Compound  Space group  System  Method  Remark  Result  observed
Rh₃Ir  No. 187  -  GGA-PBEsol  -  D(E) averaged from about 0.2 eV below to about 0.2 eV above EF 1.479 states/eV per atom; Fermi-surface average of vF 4.096 10⁵ m/s; polarization-averaged intraband plasma energy 8.225 eV; ωp (basal plane) 7.829 eV; c-axis Drude plasma frequency 8.964 eV; mean ρ0 × λ over crystal directions 3.818 10⁻¹⁶ Ω m²  -
B₇NP₆  No. 119  -3.6% uniaxial strain along [001]  PET-MAD-S 1.6 (machine-learned potential)  -  energy difference ΔE with respect to the unstrained lattice 14.73 meV/atom; uniaxial stress σ (positive in tension) -11.68 GPa  -
ordered WSe₀.₅STe₀.₅  No. 1  -  r2SCAN+D3(BJ)  -  E_form -0.65 eV/atom  -
TlYTe2  R3m  -  GGA-PBEsol  -  compression modulus 35 GPa  -
rock-salt LaO  Fm-3m  -1.5% biaxial strain in the (001) plane  TM  -  mean atomic volume 16.5 Å³/atom  -
BaCu2Al  R-3m  -  MS2  -  E_form -0.17 eV/atom  -
NbBrCl  No. 156  on the lattice of VBrCl  r2SCAN+D3(BJ)  doubtful: a missing or small moment may come from starting with too little spin, or none  lowest q = 0 optical phonon frequency ν_opt (minus sign if imaginary) 165.7 cm^-1  -
Ba4SeTe3  Pmmm  -  r²SCAN  -  mean atomic volume 42.2 Å³/atom  -
CaAu2GaAl  I-4m2  -  GGA-PBEsol  -  single-crystal elastic constant C33 132.2 GPa; single-crystal elastic constant C44 30.58 GPa; polarization-averaged intraband plasma energy 6.327 eV; ωp (basal plane) 6.654 eV; c-axis Drude plasma frequency 5.615 eV; mean ρ0 × λ over crystal directions 10.11 10⁻¹⁶ Ω m²  -
K2Li2TiSe4  C222  +2.25% shear strain between [100] and [001]  GGA-PBEsol  -  lowest q = 0 optical phonon frequency ν_opt (minus sign if imaginary) 29.09 cm^-1; mean electronic dielectric constant ε∞ 4.499; orientationally averaged refractive index in the long-wavelength limit 2.121  -
PtHf₃Se₈  No. 164  -  rVV10  -  lowest q = 0 optical phonon frequency ν_opt (minus sign if imaginary) 15.69 cm^-1  -
CrP₄  No. 71  -  HSE  doubtful: it relaxed to a cell whose proportions differ from the given one's by over 8%  mean atomic volume 21.3 Å³/atom  -
Ga₃P₂As  No. 156  -2.25% biaxial strain in the (0001) plane, other dimensions held  MS2  -  energy difference ΔE with respect to the unstrained lattice 15.48 meV/atom; avg. in-plane stress (+ = tension) -5.321 GPa  -
Zn₂CdBe₂S₅  No. 160  -  GGA-PBEsol  -  mean atomic volume 18.1 Å³/atom  -
BiAgCs₂Br₆  No. 225  at 2 GPa  GGA-PBEsol  -  single-crystal elastic constant C44 7.95 GPa; VRH Poisson's ratio 0.352; speed of sound (longitudinal, polycrystalline) 3.164 km/s; polycrystalline shear wave velocity 1.514 km/s; Debye temperature from elastic wave velocities 158.2 K  BiAgCs2Br6 (Fm-3m) at ambient pressure: C44 = 8.56 GPa (single crystal, inelastic X-ray scattering)
Cu2GaBTe3Se  P1  -  r²SCAN  -  mh* (harmonic average over directions) 0.227 m0; largest normal-mode wavenumber at the simulation cell's Brillouin-zone center 501.8 cm^-1; enthalpy of mixing ΔH_mix from the I4̄ end members Cu₂GaBSe₄ and Cu₂GaBTe₄ 14.67 meV/atom  -
wurtzite InSb  -  +3.6% shear strain between [1-100] and [0001]  rev-vdW-DF2  -  energy difference ΔE with respect to the unstrained lattice 2.132 meV/atom; shear component of the stress tensor 0.520 GPa  -
InTlCs₂I₄  No. 10  -  LDA  -  Debye temperature from elastic wave velocities 106.8 K  -
InGaSb2  P-4m2  2 + 2 superlattice  GGA-PBEsol  -  average lattice thermal conductivity at 300 K 9.380 W m⁻¹ K⁻¹; in-plane (⊥ c) lattice thermal conductivity at 300 K 10.18 W m⁻¹ K⁻¹; lattice contribution to the c-axis thermal conductivity at 300 K 7.781 W m⁻¹ K⁻¹; mean phonon thermal conductivity κph at 300 K, excluding phonon-isotope scattering 9.456 W m⁻¹ K⁻¹  Ga0.5In0.5Sb (alloy, F-43m): thermal conductivity = 0.053 W/(cm K) (polycrystal, 300 K)
Y₄AsP₂Se  No. 10  +0.75% biaxial strain in the (001) plane  HSE  -  calculated Eg 0.00 eV  -
Sn₄Ca  No. 139  -  HSE  -  mean atomic volume 30.6 Å³/atom  -
MgLa2TiO6  C2/m  +2.4% uniaxial strain along [001]  GGA-PBEsol  -  energy difference ΔE with respect to the unstrained lattice 5.619 meV/atom; uniaxial stress σ (positive in tension) 6.307 GPa  -
ordered In₀.₂₅Al₀.₇₅P  No. 38  at 3 GPa  GGA-PBEsol  without LO-TO splitting  ω_max(Γ) 451 cm^-1  -
SnCa₃Se₄  No. 65  -  optB88-vdW  -  calculated lowest direct band-gap energy E_dir 2.052 eV  -